DFT results

Task: estimate the r2SCAN + SOC result for Rb2LiCl3 [Cmcm, orthorhombic].
Answer: r2SCAN gap with the coupling 5.93 eV

Q: What does r2SCAN + SOC give for Sr5As2OS [P4/mmm, tetragonal]?
A: The r2SCAN gap with the coupling is 1.40 eV.

Task: estimate the r2SCAN + SOC result for Rb6SnCl8 [R-3, rhombohedral].
Answer: r2SCAN gap with the coupling 4.03 eV

Q: What does r2SCAN + SOC give for K6Be8O11 [P-1, triclinic]?
A: The r2SCAN gap with the coupling is 4.15 eV.

Q: What does r2SCAN + SOC give for CuS2Cl [P21/c, monoclinic]?
A: The r2SCAN gap with the coupling is 1.10 eV.

Task: estimate the r2SCAN + SOC result for Pb4Hf2Sb2O13 [Imm2, orthorhombic].
Answer: r2SCAN gap with the coupling 1.73 eV

Task: estimate the r2SCAN + SOC result for BeSnAsP [Cc, monoclinic].
Answer: r2SCAN gap with the coupling 0.96 eV

Q: What does r2SCAN + SOC give for barium divanadate (Ba2V2O7) [C2/m, monoclinic]?
A: The r2SCAN gap with the coupling is 3.71 eV.
Experimentally, Ba2V2O7 (P-1) has a band gap of 3.09 eV (powder, UV-visible absorption edge).

Task: estimate the r2SCAN + SOC result for Rb2Ba3Cu2Sb2S10 [C2/m, monoclinic].
Answer: r2SCAN gap with the coupling 1.51 eV

Q: What does r2SCAN + SOC give for LaZnInS3 [Pnma, orthorhombic]?
A: The r2SCAN gap with the coupling is 1.39 eV.

Task: estimate the r2SCAN + SOC result for KHgPS4 [P21/m, monoclinic].
Answer: r2SCAN gap with the coupling 1.68 eV

Task: estimate the r2SCAN + SOC result for KTl3Be2F8 [P-3m1, trigonal].
Answer: r2SCAN gap with the coupling 4.73 eV

Task: estimate the r2SCAN + SOC result for Na2PtH6 [Fm-3m].
Answer: r2SCAN gap with the coupling 3.83 eV

Task: estimate the r2SCAN + SOC result for CaSn2P2 [P63/mmc].
Answer: r2SCAN gap with the coupling 0.60 eV

Q: What does r2SCAN + SOC give for RbVO2(SO4) [P212121, orthorhombic]?
A: The r2SCAN gap with the coupling is 1.95 eV.

Q: What does r2SCAN + SOC give for Li2GeBr4 [Fdd2, orthorhombic]?
A: The r2SCAN gap with the coupling is 2.72 eV.

Q: What does r2SCAN + SOC give for Na6U2Mo4O21 [P-1]?
A: The r2SCAN gap with the coupling is 2.11 eV.

Q: What does r2SCAN + SOC give for bismuth orthovanadate (BiVO4) [Pbcn, orthorhombic]?
A: The r2SCAN gap with the coupling is 2.63 eV.

Task: estimate the r2SCAN + SOC result for RbKPtS2 [Imm2, orthorhombic].
Answer: r2SCAN gap with the coupling 1.51 eV

Q: What does r2SCAN + SOC give for PbGa2O5 [Cmcm, orthorhombic]?
A: The r2SCAN gap with the coupling is 1.36 eV.

Q: What does r2SCAN + SOC give for K2InNpO6 [Fm-3m]?
A: The r2SCAN gap with the coupling is 0.86 eV.

Q: What does r2SCAN + SOC give for Bi7O5F11 [C2, monoclinic]?
A: The r2SCAN gap with the coupling is 3.95 eV.
When it is measured, the band gap is 4.05 eV (UV-vis diffuse reflectance).

Task: estimate the r2SCAN + SOC result for CsLaSiS4 [P21/m, monoclinic].
Answer: r2SCAN gap with the coupling 3.21 eV

Q: What does r2SCAN + SOC give for C6H24Cl6N3Sb [P-1, triclinic]?
A: The r2SCAN gap with the coupling is 3.88 eV.

Task: estimate the r2SCAN + SOC result for KBa2PaSe5 [Immm, orthorhombic].
Answer: r2SCAN gap with the coupling 1.14 eV

Q: What does r2SCAN + SOC give for C22H24O6S2 [P-1, triclinic]?
A: The r2SCAN gap with the coupling is 3.54 eV.

Task: estimate the r2SCAN + SOC result for Li3LuP2 [P-3m1].
Answer: r2SCAN gap with the coupling 0.52 eV

Q: What does r2SCAN + SOC give for La2TeS2 [Immm, orthorhombic]?
A: The r2SCAN gap with the coupling is 2.27 eV.

Q: What does r2SCAN + SOC give for Cs3Rh2H9 [P63/mmc, hexagonal]?
A: The r2SCAN gap with the coupling is 2.46 eV.

Q: What does r2SCAN + SOC give for K2ThSnTe4 [P2/m, monoclinic]?
A: The r2SCAN gap with the coupling is 1.09 eV.

Q: What does r2SCAN + SOC give for Sr3Sc4O9 [R3, rhombohedral]?
A: The r2SCAN gap with the coupling is 4.09 eV.

Q: What does r2SCAN + SOC give for Tl2CaCdCl6 [P4mm, tetragonal]?
A: The r2SCAN gap with the coupling is 4.23 eV.